Calculated properties

formula; space group; case; method; result; measured
Rb2CuTaSe4; Fddd, No. 70; -; r2SCAN+rVV10; "band gap pressure coefficient 8.0 meV/GPa; calculated hydrostatic deformation potential of the gap (dE_g/dlnV) -0.16 eV; calculated direct band gap deformation potential ∂Eg,dir/∂ln V -0.21 eV; bulk modulus (K) 19.8 GPa"; -
Y4Pd3Sn; Pmm2, No. 25; -; r²SCAN; "first-neighbor distance r(Y–Pd) 2.85 Å; first-neighbor distance r(Pd–Sn) 2.89 Å"; -
Sc6N5; C2/m, No. 12; -; r²SCAN; average imaginary part of the interband relative permittivity (800–2500 nm) 8.7; -
Cr4OF11; P-1; -; r2SCAN+U; "electric field gradient (EFG) Vzz at oxygen nuclei -10.7 ×10²¹ V/m²; EFG asymmetry parameter η at the O site 0.94; magnitude of CQ(O) 6.65 MHz; position of the highest-frequency peak in the oxygen NQR spectrum 1.77 MHz"; -
Nb3V8Sb; P3m1, No. 156; recoil-free γ-ray resonance absorption by antimony-121; r²SCAN; "isomeric shift of Sb referred to InSb 3.51 mm/s; nuclear quadrupole coupling constant of antimony 0.04 mm/s; electric field gradient (EFG) Vzz at antimony nuclei -0.091 ×10²¹ V/m²; EFG asymmetry parameter η at the Sb site 0.00"; -
γ-Cu2V2O7; -; -; r²SCAN; largest on-site spin moment (sphere-integrated) 0.66 μ_B; Cu2V2O7 (Fdd2): ordered moment 0.84 μB (for Cu, 5 K, neutron powder diffraction)
La8PdAl2; C2/m, No. 12; -; r²SCAN; "elastic stiffness constant C11 47.6 GPa; elastic stiffness constant C12 31.5 GPa; elastic stiffness constant C13 25.2 GPa; elastic stiffness constant C22 66.3 GPa; elastic stiffness constant C23 36.3 GPa; elastic stiffness constant C33 58.6 GPa"; -
Sc4AuGeO; Cmcm, No. 63; -; r²SCAN; average imaginary part of the interband relative permittivity (800–2500 nm) 31; -